When monoclinic Mo<sub>4</sub>S<sub>6</sub>SeTe (space group Pm) (+1.5% shear deformation between [010] and [001]) is calculated with PBE+D3(BJ), the conduction-band effective mass is 0.73 m_e.
We ran rev-vdW-DF2 on monoclinic TiPtS<sub>2</sub>Se<sub>2</sub> (space group P2/m) (using the SnPtS<sub>2</sub>Se<sub>2</sub> cell parameters) and found that its bulk modulus B<sub>0</sub> is 22 GPa.
When triclinic Ba<sub>3</sub>B<sub>6</sub>Ge<sub>2</sub>O<sub>16</sub> (space group P-1) is calculated with PBEsol, the unit-cell edge length a is 5.097 Å, the lattice parameter b is 7.646 Å, the cell parameter along the c axis is 8.634 Å, the crystallographic density D<sub>x</sub> is 4.556 g/cc, the nearest-neighbor distance averaged over all atoms is 1.600 Å and the minimum first-shell coordination distance d<sub>min</sub> of O is 1.343 Å.
When rhombohedral Sn<sub>3</sub>Ge<sub>3</sub>N<sub>8</sub> (space group R3) is calculated with PBE, the computed band-gap energy is 0.46 eV.
We ran r2SCAN on trigonal Na<sub>2</sub>BiAsSnS<sub>6</sub> (space group P3) and found that its orientationally averaged effective hole mass (harmonic average) is 1.019 m_e.
We ran HSE06@PBE on monoclinic HfO<sub>2</sub> (space group P2<sub>1</sub>/c) (uniaxial strain ∥ [010]: -1%) and found that its computed smallest direct gap is 5.919 eV. Measurements on unstrained HfO2 (monoclinic, P21/c) find a smallest direct gap of 5.61 eV (powder, 300 K, diffuse reflectance).
When an atomically thin sheet of PdTiMoSe<sub>6</sub> is calculated with r2SCAN, the average DOS within approximately ±0.2 eV of the Fermi level is 0.211 states/eV per atom.
When tetragonal SrZn<sub>2</sub>Ge<sub>2</sub> (space group I4/mmm) (at a pressure of 1 GPa) is calculated with LDA, the average DOS within approximately ±0.2 eV of the Fermi level is 0.232 states/eV per atom.
When tetragonal KGe<sub>2</sub>Br<sub>5</sub> (space group I4/mcm) is calculated with PBEsol, the cell volume per atom is 29.1 Å3/atom.
When NiAs-type MoN (space group P63/mmc) (+1.5% uniaxial strain along [0001]) is calculated with PBEsol, the average transverse strain is -0.397 %.
When corundum-type In2O3 (space group R-3c) is calculated with PET-OMat-S (machine-learned potential), the cell volume per atom is 13.3 Å3/atom. When it is measured, the volume is 12.61 Å³/atom (diffraction).
We ran PW91 on hexagonal K<sub>10</sub>N<sub>3</sub>Cl (space group P-6m2) and found that its ΔE<sub>f</sub> is -0.01 eV atom⁻¹.
When wurtzite GaP is calculated with r2SCAN, the cell volume per atom is 20.3 Å3/atom. Measurements on GaP (F-43m) find a volume of 20.24 Å³/atom (diffraction).
We ran LDA on rhombohedral Sb<sub>2</sub>SeTe<sub>2</sub> (space group R3m) and found that its computed smallest direct gap is 0.234 eV. In experiments on Sb2SeTe2 (alloy, R-3m), the band gap is 0.38 eV (4.2 K, infrared transmission).
We ran LDA on rhombohedral GaAlAsSb (space group R3m) and found that its lowest optical phonon frequency at Γ (imaginary shown as negative) is 57.27 cm^-1.
When tetragonal NiRu (space group P4/mmm) is calculated with PBEsol, the crystallographic density D<sub>x</sub> is 11.13 g/cc, the nearest-neighbor distance averaged over all atoms is 2.558 Å, the unit-cell edge length a is 2.558 Å, the cell parameter along the c axis is 3.642 Å and the average distance from the Ru site to its 12 nearest neighbors is 2.564 Å.